LDA predicts that RhPtCuAl (F-43m, #216) has a D(E) averaged from about 0.4 eV below to about 0.4 eV above EF of 0.423 states/eV per atom.
MACE-MPA-0 (machine-learned potential) predicts that Ni5Al (P-62m, #189) has a G_Hill of 68.85 GPa, an aggregate Young's modulus Y (VRH) of 182.8 GPa, a C11 of 274.6 GPa, a C12 of 148.0 GPa, a C13 of 101.7 GPa and a C33 of 336.0 GPa.
r2SCAN predicts that a strontium substitutional on barium (Sr_Ba) in BaCu2O2 (I41/amd, #141) (substitution level 1/6) has a lattice parameter along the a axis of 5.684 Å, a lattice constant c of 10.01 Å, a ⟨d⟩ from the doped site to its 6 NNs of 2.634 Å and a ΔV/V (per-atom volumes) of -1.917 %.
HISS+SOC predicts that the FeB-type ZrGe (110) surface (5.1 Å thick film) (remark: doubtful: it includes the strain energy of another functional's geometry) has an E_surf of 1.6 J/m2.
PBEsol predicts that the Mg3MoN3 (001) surface (Cmcm, #63) (4.4 Å thick film) has an E_surf of 1.0 J/m2.
HSE06 gives the Ni4Cu (110) surface (I4/m, #87) (7.8 Å thick film) (remark: doubtful: the cells may be in different spin or electronic states, so their differences needn't come from the stated change) a D(E) averaged from about 0.2 eV below to about 0.2 eV above EF of 0.254 states/eV per atom, a spin polarization near the Fermi level of 2.09 % and a max. atomic spin moment ms of 1.014 μ_B.
EAM (force field) gives Fe3Al (Immm, #71) a G_Hill of 72.83 GPa, an aggregate Young's modulus Y (VRH) of 187.3 GPa, a C11 of 216.0 GPa, a C12 of 110.5 GPa, a C44 of 90.42 GPa and a polycrystalline Poisson's ratio ν (Hill average) of 0.286. As measured, Fe3Al (Fm-3m) has a Young's modulus of 141 GPa.
SCAN+rVV10 gives the HfTi3P2 (100) surface (I4mm, #107) (5.4 Å thick film) (remark: doubtful: it includes the strain energy of another functional's geometry) an E_surf of 2.3 J/m2.
r2SCAN gives the V2WB6 (10-10) surface (P6/mmm, #191) (9.0 Å thick film) a workfunction of 5.3 eV.
MACE-MPA-0 (machine-learned potential) gives tetragonal perovskite SrSnO3 a cell volume per atom of 14 A^3/atom. In the lab, SrSnO3 (Pnma) shows a volume of 13.07 Å³/atom (diffraction).
rMS-RPBEl gives Cr9CoIr2 (Immm, #71) a cell volume per atom of 12 A^3/atom.
r2SCAN gives Pt substituting for Al in TiCu2Al (Fm-3m) (1 in 8) a lattice parameter along the a axis of 5.977 Å, a ⟨d⟩ from the doped site to its 8 NNs of 2.649 Å and a ΔV/V (per-atom volumes) of -0.171 %.
LDA gives the Ba5AgZn4 (110) surface (P4/mmm, #123) (11.3 Å thick film) (remark: doubtful: it includes the strain energy of another functional's geometry) an E_surf of 0.7 J/m2.
r2SCAN predicts that Ba4PbSeI2 (P2/m, #10) has a lattice parameter along the a axis of 8.539 Å, a unit-cell edge length b of 4.984 Å and a lattice constant c of 8.847 Å.
PBEsol predicts that the (11-20) surface of MgCd2Hg2Te5 (R3m) (4.6 Å film) has an E_surf of 0.2 J/m2.
r2SCAN+SOC predicts that the beta-WP2 (100) surface (4.7 Å thick film) has a workfunction of 4.6 eV.
WC gives neutral selenium on the tellurium site (Se_Te) (site 1 of 2) in Ge4SeTe3 (Pm, #6) (32 atoms per supercell, pure elements as reference) (remark: doubtful: it includes the strain energy of another functional's geometry) a formation enthalpy of -0.3 eV.
HISS gives the CaMg5As4 (11-20) surface (P-3m1, #164) (4.3 Å thick film) (remark: doubtful: it includes the strain energy of another functional's geometry) an E_surf of 0.8 J/m2.
SG4 predicts that a zinc substitutional on gallium (Zn_Ga) in TiMoGa (I4mm, #107) (substitution level 1/9) has a D(E) averaged from about 0.4 eV below to about 0.4 eV above EF of 0.951 states/eV per atom.
PBEsol predicts that In2AlP2As (P1, #1) has a cell volume per atom of 24 A^3/atom.
PBEsol predicts that Y2Cu2In (C2/m, #12) has a D(E) averaged from about 0.4 eV below to about 0.4 eV above EF of 0.735 states/eV per atom.
HSE06 gives the (010) surface of ZnBi2F8 (C2/m) (11.0 Å film) a mean NN distance of 2.120 Å, a slab thickness between the outermost nuclei of 9.880 Å and a shortest nearest-neighbor distance of 1.979 Å.
PBEsol+DMFT predicts that NbWPd2Si2 (P21/m, #11) has a maximum PM-phase persistent d-shell moment of 0.111 μ_B, a largest instantaneous d-shell magnetic moment of 1.733 μ_B and a quasiparticle mass enhancement of 1.052.
HSE06 predicts that the (100) surface of GeO2 (C2/m) (13.7 Å film) has a theoretical band-gap energy of 4.3 eV. Measurements on bulk GeO2 (rutile, P42/mnm) find a band gap of 4.68 eV (10 K, optical absorption).